Ta5Al2C3 (space group R-3m) | DFT-PBE | mean density of states in a window of roughly ±0.2 eV centred on EF 0.197 states/eV per atom
NaIn (space group No. 227) | DFT-PBE | mean density of states in a window of roughly ±0.2 eV centred on EF 0.267 states/eV per atom | Fermi-surface average of vF 7.369 10⁵ m/s | direction-averaged Drude plasma frequency 3.812 eV | orientationally averaged ρλ figure of merit 27.08 10⁻¹⁶ Ω m²
InGaAsSb (space group P3m1) | DFT (LDA) | mean density of states in a window of roughly ±0.2 eV centred on EF 0.108 states/eV per atom
Ca₂Cd₃Si (space group No. 166) | revPBE | mean density of states in a window of roughly ±0.2 eV centred on EF 0.479 states/eV per atom
YAgSb₂ (space group No. 129) | DFT (r2SCAN) | mean density of states in a window of roughly ±0.2 eV centred on EF 0.262 states/eV per atom
CoSn2 (space group I4/mcm) | DFT-PBEsol | mean density of states in a window of roughly ±0.2 eV centred on EF 0.487 states/eV per atom
Zr₂NbN₃ (space group No. 174) | DFT (r2SCAN) | mean density of states in a window of roughly ±0.2 eV centred on EF 0.603 states/eV per atom
Sn₂CGe (space group No. 6), P = 3 GPa | PW91 (remark: doubtful) | mean density of states in a window of roughly ±0.2 eV centred on EF 0.360 states/eV per atom
Ru3Co (space group Imm2), +1.5% uniaxial strain along [010] | DFT (LDA) | mean density of states in a window of roughly ±0.2 eV centred on EF 1.140 states/eV per atom | Fermi-surface average of vF 3.695 10⁵ m/s | max. atomic spin moment ms 0.000 μ_B
Pd₂CuBi (space group No. 187) | LAK | mean density of states in a window of roughly ±0.2 eV centred on EF 0.435 states/eV per atom | Fermi-surface average of vF 6.410 10⁵ m/s
rhombohedral BiFeO₃ | revPBE (remark: not the ground state) | mean density of states in a window of roughly ±0.2 eV centred on EF 0.596 states/eV per atom | spin polarization near the Fermi level -58.73 % | max. atomic spin moment ms 3.306 μ_B [lab value: ordered moment 3.9 μB (for Fe, give or take 0.2, including the spin that spreads onto neighbouring oxygen, at 5 K, by inelastic neutron scattering, on a single crystal)]
Co₃PtGeSi₃ (space group No. 6) | DFT (r2SCAN) (remark: doubtful) | mean density of states in a window of roughly ±0.2 eV centred on EF 0.289 states/eV per atom
Sb2RuAlO6 (space group C2/m), at 3 GPa | DFT (LDA) | mean density of states in a window of roughly ±0.2 eV centred on EF 0.383 states/eV per atom
Zr₂SiGe (space group No. 31) | DFT-PBEsol | mean density of states in a window of roughly ±0.2 eV centred on EF 0.245 states/eV per atom
MoTiN₂ (space group No. 123) | revPBE | mean density of states in a window of roughly ±0.2 eV centred on EF 0.582 states/eV per atom | Fermi-surface average of vF 5.479 10⁵ m/s
CrPtS₄ (space group No. 10), ε_[001] = +1.5%, uniaxial | rev-vdW-DF2 | mean density of states in a window of roughly ±0.2 eV centred on EF 0.428 states/eV per atom | spin polarization near the Fermi level 43.29 % | max. atomic spin moment ms 2.497 μ_B | E_strain 1.225 meV/atom | longitudinal stress in uniaxial tension (+) or compression (−) 1.574 GPa
AuTlSe2 (space group I-4m2), +0.5% biaxial strain in the (001) plane | LAK | mean density of states in a window of roughly ±0.2 eV centred on EF 0.727 states/eV per atom | Fermi-surface average of vF 3.824 10⁵ m/s
TaGaP (space group No. 189), uniaxial ε_[0001] = +1.5%, ε⊥ = 0 | DFT (r2SCAN) | mean density of states in a window of roughly ±0.2 eV centred on EF 0.451 states/eV per atom
TiCu (space group P4/nmm), -4.5% biaxial strain in the (001) plane | DFT (r2SCAN) | mean density of states in a window of roughly ±0.2 eV centred on EF 0.520 states/eV per atom | Fermi-surface average of vF 4.586 10⁵ m/s
HfTaWN₃ (space group No. 44) | DFT-PBE | mean density of states in a window of roughly ±0.2 eV centred on EF 0.365 states/eV per atom
CuZnSe₂ (space group No. 160) | LAK | mean density of states in a window of roughly ±0.2 eV centred on EF 0.485 states/eV per atom | Fermi-surface average of vF 4.423 10⁵ m/s
L10 NiFe, Cmmm starting structure | DFT-PBEsol | mean density of states in a window of roughly ±0.2 eV centred on EF 0.646 states/eV per atom | Fermi-surface average of vF 4.632 10⁵ m/s | spin polarization near the Fermi level -41.28 % | max. atomic spin moment ms 2.612 μ_B [lab value: Fe0.5Ni0.5 (alloy, Fm-3m): ordered moment 2.6 μB (for Fe, neutron diffraction and magnetometry)]
SiPt (space group No. 119), keeping the SiSn lattice | WC | mean density of states in a window of roughly ±0.2 eV centred on EF 0.631 states/eV per atom | Fermi-surface average of vF 6.126 10⁵ m/s
Ga3AlPBi3 (space group Cm) | DFT-PBE | mean density of states in a window of roughly ±0.2 eV centred on EF 0.092 states/eV per atom
AuMnSn (space group No. 216) | DFT-PBE | mean density of states in a window of roughly ±0.2 eV centred on EF 0.285 states/eV per atom | Fermi-surface average of vF 8.326 10⁵ m/s | spin polarization near the Fermi level 35.68 % | max. atomic spin moment ms 3.993 μ_B [lab value: ordered moment 3.8 μB (for Mn)]
NiSi (space group No. 59), ε_[010] = +2.4%, uniaxial | DFT (r2SCAN) | mean density of states in a window of roughly ±0.2 eV centred on EF 0.253 states/eV per atom | Fermi-surface average of vF 5.876 10⁵ m/s | E_strain 1.681 meV/atom | longitudinal stress in uniaxial tension (+) or compression (−) 1.951 GPa
LaCo₂Si (space group No. 166) | PW91 | mean density of states in a window of roughly ±0.2 eV centred on EF 0.890 states/eV per atom | Fermi-surface average of vF 2.490 10⁵ m/s
Fe₂CuNi₅ (space group No. 47), biaxially strained by +0.5% in the (001) plane | DFT (r2SCAN) | mean density of states in a window of roughly ±0.2 eV centred on EF 0.542 states/eV per atom | spin polarization near the Fermi level -49.94 % | max. atomic spin moment ms 3.229 μ_B
FeP (space group P63/mmc) | DFT (LDA) | mean density of states in a window of roughly ±0.2 eV centred on EF 0.847 states/eV per atom | Fermi-surface average of vF 3.197 10⁵ m/s
CoAlNi (space group No. 156) | DFT-PBE | mean density of states in a window of roughly ±0.2 eV centred on EF 0.994 states/eV per atom | Fermi-surface average of vF 2.223 10⁵ m/s | spin polarization near the Fermi level -37.70 % | max. atomic spin moment ms 1.253 μ_B
Bi₂SbTe₃ (space group No. 164), (0001) biaxial strain, ε∥ = -2.4%, ε⊥ = 0 | r²SCAN+rVV10 | mean density of states in a window of roughly ±0.2 eV centred on EF 0.585 states/eV per atom
TiNb₃N₂ (space group No. 44) | DFT-PBEsol | mean density of states in a window of roughly ±0.2 eV centred on EF 0.762 states/eV per atom